Calculated properties

At the r2SCAN level, SrRhGa₃ (100) (space group I4mm) (6.5-Å-thick slab) shows a surface formation energy of 0.97 J m⁻².
According to r²SCAN+SOC, the (010) surface of BaCuSn (space group C2/m) (8.7 Å film) has a density of states within about 0.2 eV of the Fermi energy of 0.412 states/eV per atom.
At the r2SCAN level, the neutral point defect V_Hf (7-fold site) in Hf₅Sn₄ (space group P6₃/mcm) (periodic cell with 36 atoms) shows an avg. 1NN radial relaxation around the defect (+ outward, − inward) of -0.116 Å and a maximum host-atom displacement Δr_max of 0.241 Å.
At the r2SCAN level, the (111) surface of Co3Ni (space group Pm-3m) (8.0 Å film) shows a WF of 4.95 eV.
According to DD-PBE0, post-perovskite magnesium metagermanate (space group Cmcm) has a calculated largest spacing between adjacent energy levels near the Fermi level of 5.804 eV and a calculated E_gap (HOMO-LUMO) of 5.804 eV. When MgGeO3 (Pbca) is measured, the optical gap is 5.68 eV (polycrystal, 295 K, diffuse reflectance).
At the PBEsol+D3 level, SrAsO₃ (space group C2/m) (remark: doubtful: it includes the strain energy of another functional's geometry) shows a ΔH_f of -2.08 eV per atom.
At the r2SCAN level, the point defect Pd_Nb in CrB-type niobium monoboride (on 1 of 14 sublattice sites) shows a density of states within about 0.4 eV of the Fermi energy of 0.295 states/eV per atom.
According to r2SCAN, NbW₂Pt₂Si₆ (space group Cm) has a Debye characteristic temperature from elastic data of 358.1 K.